Task: estimate the r2SCAN+SOC result for La3Co in Pnma, no. 62.
Answer: D(E) averaged from about 0.4 eV below to about 0.4 eV above EF 1.061 states/eV per atom

Q: What does r2SCAN give for the (001) surface of MgY2F8 in C2/m (8.6 Å film)?
A: The theoretical band gap Eg is 7.35 eV.

Q: What does HSE06 give for the (001) surface of Ta2V2C3 in C2/m (14.9 Å film)?
A: The E_vac − EF is 3.63 eV.

Q: What does r2SCAN give for the Re_W defect in β-WB in Cmcm, no. 63 (1 of 14 replaced)?
A: The unit-cell parameter a is 3.153 angstrom, the unit cell dimension b is 8.464 angstrom, the c is 3.093 angstrom, the mean dopant–neighbour distance over the 7 closest atoms is 2.342 angstrom and the volume change per atom is -0.251 %.

Task: estimate the r2SCAN result for InAl3P3Sb in Pm, no. 6.
Answer: CBM effective mass 0.31 m_0

Q: What does optPBE-vdW give for the (11-20) NiAgCu2In2 surface in P3m1, no. 156 (4.4 Å thick)?
A: The E_vac − EF is 4.36 eV.

Task: estimate the BLYP result for the (110) V3Ni2 surface in I4/mmm, no. 139 (7.0 Å thick) (remark: doubtful: it includes the strain energy of another functional's geometry).
Answer: surface energy per unit area 2.23 J/m^2

Q: What does HSE06 give for In5AlPSb5 in P1, no. 1?
A: The theoretical width of the largest electronic gap close to EF is 0.403 eV and the theoretical occupied-unoccupied gap is 0.403 eV.

Q: What does r2SCAN give for the (11-20) PdSe surface in R3m, no. 160 (10.6 Å thick)?
A: The E_vac − EF is 5.33 eV.

Q: What does LDA give for the S_N defect (site 2 of 2) in Ga6N2PAs3 in P1, no. 1 (1 of 4 replaced)?
A: The D(E) averaged from about 0.4 eV below to about 0.4 eV above EF is 0.102 states/eV per atom.

Task: estimate the PBEsol result for the (100) TaIrNiZn surface in I-4m2, no. 119 (5.8 Å thick).
Answer: surface energy per unit area 2.65 J/m^2

Q: What does r2SCAN give for the Ta_Ti defect in Heusler TiCu2Al (1 of 8 replaced)?
A: The unit-cell parameter a is 5.989 angstrom, the mean dopant–neighbour distance over the 8 closest atoms is 2.622 angstrom and the volume change per atom is 0.449 %.

Q: What does HSE06 give for B20 RuGe in P213, no. 198?
A: The theoretical width of the largest electronic gap close to EF is 0.644 eV and the theoretical occupied-unoccupied gap is 0.644 eV.
In experiments on it, the band gap is 0.15 eV (B20 cubic, ceramic, electrical resistivity).

Task: estimate the HSE06 result for the (101) Hf5Fe4Pd surface in P4/mmm, no. 123 (9.1 Å thick) (remark: doubtful: it includes the strain energy of another functional's geometry).
Answer: surface energy per unit area 2.10 J/m^2

Q: What does LDA give for the Ge_Si defect (site 4 of 7) in Si6C in I-4m2, no. 119 (4.17% Ge doping)?
A: The D(E) averaged from about 0.4 eV below to about 0.4 eV above EF is 0.058 states/eV per atom.

Task: estimate the SevenNet-l3i5 (machine-learned potential) result for Hf4Ta4MnRu7 in P-43m, no. 215.
Answer: Hill shear modulus 38.93 GPa, VRH-averaged elastic modulus E 110.4 GPa, highest Gamma-point phonon wavenumber of the calculated cell 183.3 cm^-1, mixing energy relative to HfTaMn2 and HfTaRu2 in the Fm-3m structure -40.04 meV per atom, ν_VRH 0.418 and vL (polycrystal) 4.447 km s⁻¹